DFT results

ordered CdS0.4Se0.6 (R3m); BLYP+D3; calculated lowest direct bandgap 0.676 eV
iron diantimonide (I4/mcm); HSE06; density of states within about 0.2 eV of the Fermi energy 0.320 states/eV per atom; spin polarisation near the Fermi level 33.42 %; maximum atom-resolved spin moment 3.219 μ_B
Sc2TiN3 (I4/mmm); vdW-DF-C09; density of states within about 0.2 eV of the Fermi energy 0.221 states/eV per atom
L21 Co2MnGa, +4.5% uniaxial strain along [111]; r²SCAN (remark: without LO-TO splitting); top zone-centre optical mode 278 cm⁻¹ [experiment: Co2MnGa (Fm-3m): highest zone-centre phonon = 260 cm⁻¹ (film, room-temperature infrared reflectance and transmittance)]
A15 vanadium-gallium (Pm-3n); HISS; V/N 13.1 Å³/atom
CaPd2P2 (P4/mmm); PET-OMat-S (machine-learned potential); lowest ω_opt(Γ) (< 0 if imaginary) 94.17 cm⁻¹
Cs4OBrI (I4mm); MACE-MPA-0 (machine-learned potential); V/N 45.8 Å³/atom
MoAgNi2 (I4/mmm); PET-OMat-S (machine-learned potential); incompressibility 194 GPa
NbTiGe (I4/mmm); r²SCAN; V/N 16.4 Å³/atom
ordered Sn0.5Ge1.5C (P3m1), +1.6% biaxial strain in the (0001) plane; PBEsol (remark: without LO-TO splitting); top zone-centre optical mode 638 cm⁻¹
MgCd5S2Te4 (P3m1), at 1.5 GPa; HSE06; calculated lowest direct bandgap 1.100 eV
CuGaC4N4 (P-43m); r2SCAN+D3(BJ)-ATM; static dielectric constant 3.3
Sn2GePb5 (Pm), +4.5% biaxial strain in the (001) plane; PET-OMat-S (machine-learned potential); lowest ω_opt(Γ) (< 0 if imaginary) 12.29 cm⁻¹
ordered Ge0.125Si0.875 (I-42m), +2% biaxial strain in the (001) plane; PET-MAD-S 1.6 (machine-learned potential); E_strained − E_unstrained 7.197 meV/atom; average in-plane stress (tensile positive) 2.762 GPa
Cd3Nb2O8 (C2/m); r²SCAN; average nearest-neighbor distance at the 6-coordinate Cd site 2.307 Å
La3BiSe3 (C2/m); PBEsol; lowest ω_opt(Γ) (< 0 if imaginary) 26.66 cm⁻¹
Ca2PdGe (Amm2); PBEsol (remark: without LO-TO splitting); top zone-centre optical mode 229 cm⁻¹
ZrSc2Pt3Pd3In3 (Imm2), +2% biaxial strain in the (100) plane, other dimensions held; PBEsol (remark: without LO-TO splitting); top zone-centre optical mode 205 cm⁻¹
CaMgHfZrN4 (P2/m); PET-OMat-S (machine-learned potential); speed of sound (shear waves, polycrystal) 4.271 km s⁻¹; elastic Debye temperature θ_D 606.0 K
Ga2AlSb2As (Imm2); r²SCAN; hole conductivity effective mass (directional harmonic mean) 0.135 m_0
YCo2Ag (P4/mmm), on the lattice of ScCo2Ag; SCAN+rVV10 (remark: doubtful: it relaxed to a cell whose proportions differ from the given one's by over 8%); net magnetic moment μ 0.51 Bohr magnetons per atom
niobium(II) oxide (Pm-3m), -1% uniaxial strain along [111]; PBEsol; out-of-plane (c-axis) ρλ product 10.13 10⁻¹⁶ Ω m²; E_strained − E_unstrained 1.144 meV/atom; σ (uniaxial, tension positive) -3.091 GPa
LaPdGe2Si (I4mm), +1% biaxial strain in the (100) plane; r²SCAN (remark: doubtful); E_strained − E_unstrained 0.951 meV/atom
MoRuAu (I4mm); HSE12s; calculated bandgap energy 0.00 eV